crystal; space group; functional; remark; result; experiment
F8 In1 Ta1; Cmmm; DFT-HSE06; -; "calculated min. direct gap 6.30 eV; calculated band gap in the presence of spin-orbit coupling 6.19 eV"; -
Al9 Ir2 La1; I4_1/amd; DFT-r2SCAN; -; B_0 122 GPa; -
O4 Sc2 Sr1; Cmcm; DFT-HSE06; -; calculated min. direct gap 4.58 eV; -
Cu2 Rb1 Se4 Ta1; I-4m2; r²SCAN+rVV10; -; B_0 17 GPa; -
AgIrS2; R3m; DFT-r2SCAN; -; formation energy per atom -0.34 eV per atom; -
N8 Si5 Yb2; Pmn2_1; DFT-HSE06; -; "calculated min. direct gap 2.45 eV; calculated band gap in the presence of spin-orbit coupling 1.89 eV"; -
ordered In0.5Al0.5As; P-4m2; DFT-r2SCAN; -; V/N 25.6 Å³/atom; -
Ge1 N4 Si1 Zn2; I-4; DFT-r2SCAN; -; V/N 10.8 Å³/atom; -
Cu1 Rh5(001); P4/mmm; DFT-r2SCAN; -; surface energy 2.10 J/m2; -
Ac1 Ni1 Ru1(103); Imma; DFT-r2SCAN; perhaps lowered by a distortion; surface energy 1.03 J/m2; -
As1 O5 V1(001); P4/n; HSE06, as a correction to r²SCAN+rVV10; -; "HSE06 ionisation potential (IP) 9.89 eV; HSE06 electron affinity of the most stable surface 6.29 eV"; -
La1 N4 Zr2(331); Fd-3m; DFT-r2SCAN; -; surface energy 1.05 J/m2; -
La2O3; R-3c; DFT-r2SCAN; -; V/N 17.6 Å³/atom; La2O3 (Ia-3): volume 18.62 Å³/atom (diffraction)
Al1 B1 Ca1 O4; P2_1; DFT-HSE06; -; calculated min. direct gap 6.94 eV; -
Ir1 Zr3; I-42m; DFT-r2SCAN; -; B_0 126 GPa; -
Mg2 Mo3 N8 Ta2; Cmc2_1; DFT-PBEsol; -; "density 8.75 g/cm^3; ΔE vs. competing phases 1 meV/atom"; -
PdSe; P42/mbc; DFT-HSE06; -; V/N 19.9 Å³/atom; volume 19.50 Å³/atom (153 K, diffraction)
Ni1 Ru1 Y2; Fm-3m; DFT-r2SCAN; -; "density 7.20 g/cm^3; ΔE vs. competing phases 13 meV/atom; cohesive energy per atom 5.14 eV per atom; DOS at the Fermi level 0.35 per eV per atom"; -
NaAg3Ge2O6; C2/m; DFT-r2SCAN; -; net magnetization 0.00 Bohr magnetons per atom; -
Hf2 Ir2 Rh5 Sb7 Ta4(010); P1; DFT-r2SCAN; may be polar; surface energy 1.69 J/m2; -
Ga4O5; C2/m; DFT-r2SCAN; -; B_0 130 GPa; -
Co1 Mo1 Si4 Tc2 Th2(001); Ibam; DFT-r2SCAN; -; surface energy 1.61 J/m2; -
Al2 Li1 Na1 O4; P2/m; DFT-r2SCAN; -; clamped-ion permittivity ε_∞ computed with the r2SCAN functional 2.84; -
S5 Sc5 Se1; C2/m; r²SCAN+rVV10; -; V/N 19.4 Å³/atom; -